Formula	Symmetry	System	Theory	Remark	Result	experimental value
GeCu2O4	Fddd	under biaxial strain of +2% in the (110) plane	HSE06	-	calculated smallest direct gap 3.675 eV; largest spin moment on one atom 0.760 μB; energy relative to the unstrained cell 4.359 meV/atom; mean in-plane stress, positive in tension 3.139 GPa	unstrained GeCu2O4 (I41/amd): ordered moment 0.89 μB (for Cu, 2 K, neutron powder diffraction)
MgZn7Si4	P-43m	-	PBEsol	doubtful	density of states within about 0.4 eV of the Fermi level 0.238 states/eV per atom	-